Simulation summary

Compound  Symmetry  System  Theory  Cell volume per atom [Å^3/atom]  expt.
ScIn3O4Cl2Br2  Fmm2, #42  -  MACE-MPA-0+D3(BJ) (machine-learned potential)  20.9  -
Ti5WGa2  I4/mmm  -  r2SCAN+SOC  16.0  -
ScAlSb2S6  R3m, #160  -  DFT (LDA)  20.8  -
ordered PbS0.5Se0.5  R-3m, #166  -  SCAN+rVV10  27.4  -
3R-WS2  R3m, #160  under 2 GPa  GFN1-xTB (tight binding)  16.4  WS2 (R3m) at ambient pressure: volume 17.74 Å³/atom (diffraction)
Hg3Se2Te  P3m1, #156  -  optPBE-vdW  33.3  -
ordered Mg0.2Cd0.2Zn0.6S  R3m, #160  -  SG4  20.9  -
YBi3O4Se2  Amm2, #38  (001)-plane biaxial strain: -1%  DFT-PBEsol  17.7  -
InGa5ScP7  R3m, #160  -  PET-MAD-S 1.6 (machine-learned potential)  21.8  -
C2H3AgClN  P21/m  -  DFT (LDA)  11.9  -
TiTe2  P6_3mc, #186  -  DFT (LDA)  25.2  TiTe2 (P-3m1): volume 26.76 Å³/atom (diffraction)
CaPtMnSi2  I-4m2  -  r2SCAN+rVV10  17.1  -
SrI2  R-3m, #166  -  HSE06+D3  47.6  SrI2 (Pbca): volume 41.18 Å³/atom (diffraction)
Ta2O5  Pmmn  -  PET-MAD-S 1.6 (machine-learned potential)  13.8  Ta2O5 (Pmmm): volume 12.73 Å³/atom (diffraction)
Mg5ZnO6  P-6m2  at 4 GPa  DFT (LDA)  10.6  -
RhAl3  Pm-3n  -  TPSS  14.6  -
NbMoS3Se  P3m1, #156  uniaxial strain ∥ [11-20]: -1.5%  rev-vdW-DF2  19.3  -
ordered ZrTaSi0.5Ge0.5  Imma, #74  (001)-plane biaxial strain: +2%  DFT-r2SCAN  18.9  -
Zn3CuO4  Pm-3m, #221  -  rVV10  10.2  -
YPdP  P6_3/mmc, #194  -  vdW-DF3-opt2  18.6  -
Mg3Sc3Cu2  P-62m, #189  -  DFT-HSE06  20.5  -
Zr8LiPdAg2  I4/mmm, #139  -  PET-OMat-S (machine-learned potential)  20.9  -
MgSiSb2  Cm  -  DFT-r2SCAN  30.3  -
Ir2In2Al  C2/m, #12  -  DFT-HSE06  17.6  -